DFT results

According to GGA-PBEsol, a sheet of WSSe has an a-axis lattice constant of 3.207 Å, an average nearest-neighbor distance of 2.443 Å, a vertical distance between the top and bottom atoms of 3.243 Å, a shortest S–neighbor distance in the first coordination shell of 2.405 Å and a longest S bond length in the first coordination shell of 2.405 Å.
According to GGA-PBE, the zirconium nickel tin antimonide Zr10NiSnSb4 [I422, #97] has an a-axis lattice constant of 11.18 Å and a unit cell dimension c of 5.540 Å.
According to GGA-PBEsol, the hafnium titanium nitride Hf2TiN3 [C2/m, #12] (-3% uniaxial strain along [001]) has an a-axis lattice constant of 13.63 Å, a b of 3.168 Å, a unit cell dimension c of 6.040 Å, a density of 11.68 g/cm^3, an average nearest-neighbor distance of 2.166 Å and a shortest Ti–neighbor distance in the first coordination shell of 2.131 Å.
At the GGA-PBEsol level, zirconium nitride (ZrN) [P63/mmc, #194] shows an a-axis lattice constant of 3.165 Å, a unit cell dimension c of 5.441 Å, a density of 7.404 g/cm^3, an average nearest-neighbor distance of 2.278 Å, a shortest N–neighbor distance in the first coordination shell of 2.278 Å and a longest N bond length in the first coordination shell of 2.278 Å. As measured, ZrN (cubic, Fm-3m) has a density of 7.32 g/cm³ (293 K).
At the GGA-PBEsol level, a sheet of MoS2 shows an a-axis lattice constant of 3.140 Å, an average nearest-neighbor distance of 2.391 Å, a vertical distance between the top and bottom atoms of 3.119 Å, a shortest S–neighbor distance in the first coordination shell of 2.391 Å and a longest S bond length in the first coordination shell of 2.391 Å.
At the GGA-PBEsol level, Ga2AlInAs3Sb [Pmm2] (-3% biaxial strain in the (010) plane) shows an a-axis lattice constant of 4.018 Å, a b of 8.531 Å, a unit cell dimension c of 5.702 Å, a density of 5.334 g/cm^3, an average nearest-neighbor distance of 2.484 Å and a shortest Al–neighbor distance in the first coordination shell of 2.439 Å.
According to r²SCAN, the barium cobalt fluoride BaCoF4 [Cmc21, #36] has an a-axis lattice constant of 4.187 Å, a b of 14.44 Å, a unit cell dimension c of 5.888 Å, a density of 5.082 g/cm^3, an average nearest-neighbor distance of 2.116 Å and a shortest Ba–neighbor distance in the first coordination shell of 2.630 Å. Experimentally, it has a = 4.21, b = 14.628, c = 5.852 Å (diffraction, on the paper's own axes) and a density of 4.98 g/cm³ (single crystal).
At the GGA-PBE level, intermetallic RuFe2Pd [P4/mmm, #123] (-1.6% biaxial strain in the (001) plane) (remark: doubtful) shows an a-axis lattice constant of 3.000 Å, a unit cell dimension c of 6.000 Å, a density of 9.814 g/cm^3, an average nearest-neighbor distance of 2.582 Å, a shortest Fe–neighbor distance in the first coordination shell of 2.565 Å and a longest Fe bond length in the first coordination shell of 3.116 Å.
At the GGA-PBE level, the tantalum tungsten molybdenum silicide Ta2WMoSi8 [Cmm2, #35] (-2% biaxial strain in the (100) plane) shows an a-axis lattice constant of 4.641 Å, a b of 7.865 Å, a unit cell dimension c of 9.019 Å, a density of 8.741 g/cm^3, an average nearest-neighbor distance of 2.593 Å and a shortest Si–neighbor distance in the first coordination shell of 2.577 Å.
At the GGA-PBE level, CoFe [Amm2] (-0.5% uniaxial strain along [001]) shows an a-axis lattice constant of 2.838 Å, a b of 4.017 Å, a unit cell dimension c of 11.99 Å, a density of 8.368 g/cm^3, an average nearest-neighbor distance of 2.431 Å and a shortest Fe–neighbor distance in the first coordination shell of 2.423 Å. Experiment gives unstrained CoFe (wairauite, Pm-3m) a density of 8.2 g/cm³.
At the GGA-PBE level, SrCaMoWO8 [I-4, #82] shows an a-axis lattice constant of 5.402 Å, a unit cell dimension c of 11.84 Å, a density of 5.149 g/cm^3, an average nearest-neighbor distance of 1.922 Å, a shortest Sr–neighbor distance in the first coordination shell of 2.581 Å and a longest Sr bond length in the first coordination shell of 2.611 Å.
At the GGA-PBE level, TbNi9Ge2 [I41/amd] shows an a-axis lattice constant of 9.875 Å and a unit cell dimension c of 6.258 Å.
According to GGA-PBEsol, the ruthenium palladium nickel germanide RuPdNi2Ge4 [Pm, #6] has an a-axis lattice constant of 5.678 Å, a b of 3.221 Å, a unit cell dimension c of 6.210 Å, a density of 8.997 g/cm^3, an average nearest-neighbor distance of 2.399 Å and a ∠(a, c) of the conventional cell of 90.21 degrees.
According to GGA-PBEsol, Ga3Al4P2As5 [Cm] (-1% biaxial strain in the (010) plane) has an a-axis lattice constant of 17.11 Å, a b of 3.993 Å, a unit cell dimension c of 9.617 Å, a density of 4.108 g/cm^3, an average nearest-neighbor distance of 2.398 Å and a shortest As–neighbor distance in the first coordination shell of 2.427 Å.
According to GGA-PBE, the lead titanium tin oxide PbTi2SnO6 [P4/mmm, #123] (at 12 GPa) has an a-axis lattice constant of 3.879 Å, a unit cell dimension c of 7.757 Å, a density of 7.366 g/cm^3, an average nearest-neighbor distance of 2.097 Å, a shortest Sn–neighbor distance in the first coordination shell of 2.728 Å and a longest Sn bond length in the first coordination shell of 2.743 Å.
According to GGA-PBEsol, TaNbMo2Ir4Si4 [Pm] (-1.6% biaxial strain in the (001) plane) has an a-axis lattice constant of 6.204 Å, a b of 3.737 Å, a unit cell dimension c of 7.270 Å, a density of 13.27 g/cm^3, an average nearest-neighbor distance of 2.440 Å and a shortest Nb–neighbor distance in the first coordination shell of 2.623 Å.